Computed values

| crystal | space group | expt. | functional | compression modulus [GPa] |
|---|---|---|---|---|
| ZnSiO3 | C2/m | ZnSiO3 (ilmenite): bulk modulus = 216 GPa (K' assumed 4, static compression XRD) | MACE-MPA-0+D3(BJ) (machine-learned potential) | 87 |
| WMoS2Te2 | Cm | - | PET-OMAD-S+D3(BJ) (machine-learned potential) | 89 |
| ScInN2 | Pmmn | - | PET-MAD-S 1.6 (machine-learned potential) | 192 |
| B1 SrSe | - | bulk modulus = 45.2 GPa (powder) | PET-OMAD-S+D3(BJ) (machine-learned potential) | 53 |
| Y2ScGaN4 | R3m | - | DFT (PBEsol) | 186 |
| C | Fd-3m | bulk modulus = 433 GPa (diamond) | DFT (PBE) | 437 |
| YSc3Cu4 | Im-3m | - | DFT (PBE) | 83 |
| ZnCdS2 | P-4m2 | - | PBEsol+D3(BJ) | 87 |
| ZrTiSi2 | Pmn21 | - | SevenNet-l3i5 (machine-learned potential) | 143 |
| Nb2CrMnP2 | Pmn21 | - | MACE-MPA-0 (machine-learned potential) | 227 |
| K4IBr2Cl | I4/mmm | - | PET-OMat-S (machine-learned potential) | 15 |
| HgMg4ZnS4Se2 | Cm | - | PET-OMAD-S (machine-learned potential) | 55 |
| Cd2Hg3Se2Te3 | Imm2 | - | DFT (PBEsol) | 45 |
| Cd4Te3Se | P-43m | - | DFT (PBE) | 38 |
| AlInGaAs3 | Cc | - | MACE-MPA-0 (machine-learned potential) | 62 |
| zinc-blende CuCl | F-43m | bulk modulus = 39.3 GPa (sphalerite) | PET-OMAD-S+D3(BJ) (machine-learned potential) | 70 |
| Hf3Ti5Si8 | Pm | - | SevenNet-l3i5 (machine-learned potential) | 148 |
| Mg3Zn2CdS3Se3 | Cm | - | PET-MAD-S 1.6 (machine-learned potential) | 56 |
| SnSi2Ge3 | Imm2 | - | SevenNet-l3i5 (machine-learned potential) | 68 |
| HgZn7Se4S4 | Pm | - | SevenNet-l3i5 (machine-learned potential) | 60 |
| Al4AsP2Sb | Cm | - | DFT (PBE) | 68 |
| LaYGeO5 | Pc | - | SevenNet-0 (machine-learned potential) | 73 |
| PdAs2 | C2/c | - | PET-OMat-S (machine-learned potential) | 75 |
| In3GaSe4 | P3m1 | - | PET-OMat-S+D3(BJ) (machine-learned potential) | 28 |
| YSc2InN4 | P2/m | - | DFT (PBEsol) | 190 |
| PtRhCo4Ni2Al8 | I4/mmm | - | MACE-MPA-0 (machine-learned potential) | 188 |
| Sr2AgAuBi2 | P-6m2 | - | PET-OMAD-S (machine-learned potential) | 42 |
| In6Ga2BAl3Sb12 | P1 | - | MACE-MPA-0 (machine-learned potential) | 46 |
| CsPbBr2Cl | P4/mmm | - | MACE-MPA-0 (machine-learned potential) | 21 |
| Ta | Im-3m | bulk modulus = 200 GPa (300 K) | MACE-MPA-0 (machine-learned potential) | 203 |
| FePt2Ni | Pmmm | - | DFT (PBEsol) | 240 |
| Ba2ZrSnO6 | Fm-3m | - | DFT (PBE) | 139 |